{"formula": "B5C2", "sg": "C2/m, #12", "xc": "DFT (r2SCAN)", "computed E_g [eV]": 2.79}
{"formula": "Fe3Re2Si", "sg": "P63/mmc, #194", "xc": "DFT (r2SCAN)", "modulus of rigidity [GPa]": 119, "E-modulus [GPa]": 308}
{"formula": "GeNbRh", "sg": "Pnma, #62", "xc": "DFT (r2SCAN)", "atomic volume [Å3/atom]": 15.4}
{"formula": "KNiCl3", "sg": "P63/mmc", "expt.": "KNiCl3 (P63cm): volume 23.80 Å³/atom (diffraction)", "xc": "r²SCAN+U+rVV10", "atomic volume [Å3/atom]": 23.3}
{"formula": "Tl4TbTe5", "sg": "R-3m", "xc": "r²SCAN+rVV10", "formation enthalpy [eV/atom]": -0.61}
{"formula": "F2O4SbTa", "sg": "Imma, #74", "xc": "DFT (r2SCAN)", "formation enthalpy [eV/atom]": -2.40}
{"formula": "orthorhombic strontium cerate", "xc": "DFT (r2SCAN)", "atomic volume [Å3/atom]": 15.9}
{"formula": "Hg2O6RhTa", "sg": "C2, #5", "xc": "DFT (r2SCAN)", "net magnetization [μB/atom]": 0.00}